Computed values

When GaS in R-3m (at p = 4 GPa) is calculated with HSE06+D3, the computed direct band gap is 2.797 eV and the hole eff. mass (directional harmonic avg.) is 0.380 m_e. In experiments on GaS (3-layer polytype, R-3m), the band gap is 2.55 eV (film, room-temperature photoluminescence).
When TiPt₂S₅Se in P3m1 ((0001) in-plane biaxial strain of -1%) is calculated with r2SCAN+D3(BJ) (remark: doubtful: the gap is so narrow that the bands may be crossed or inverted), the computed direct band gap is 0.396 eV.
We ran r2SCAN on Cu₂SiSe₃ in P2₁/c ((001) in-plane biaxial strain of +0.75%) and found that its computed direct band gap is 1.305 eV.
When ordered BBr₁.₅I₁.₅ in Pm (at p = 6 GPa) is calculated with DD-RSH-CAM, the computed direct band gap is 3.912 eV.
When UO₂H₂ in R-3m is calculated with TASK, the computed direct band gap is 2.887 eV.
We ran vdW-DF-cx on AgGa₂PSe₂ in I-4m2 and found that its computed direct band gap is 0.262 eV.
We ran HSE06 on Na₃TaF₈ in C2/c ((100) in-plane biaxial strain of -2%) and found that its computed direct band gap is 7.204 eV.
We ran GW (G₀W₀@HSE06) on Pb₂CdS₂Se in Imm2 (under +2.25% shear between [001] and [100]) and found that its computed direct band gap is 1.804 eV.
When LiAgIn2Se4 in I-4 (+2% biaxial strain in the (100) plane, other dimensions held) is calculated with PBE0, the computed direct band gap is 2.344 eV.
We ran HSE06 on Ca₂Cu₂ZnO₂S₂ in I4/mmm ((100) in-plane biaxial strain of -3%) and found that its computed direct band gap is 2.643 eV.
We ran HSE06+D3 on C₆HF₂N₃O₆ in C2 (at p = 1.5 GPa) and found that its computed direct band gap is 4.307 eV and its hole eff. mass (directional harmonic avg.) is 3.152 m_e.
When Zn₂Hg₂SSe₂Te in Amm2 (using the Zn₂Cd₂SSe₂Te cell parameters) is calculated with v2-sregTM (remark: doubtful: the gap is so narrow that the bands may be crossed or inverted), the computed direct band gap is 0.049 eV.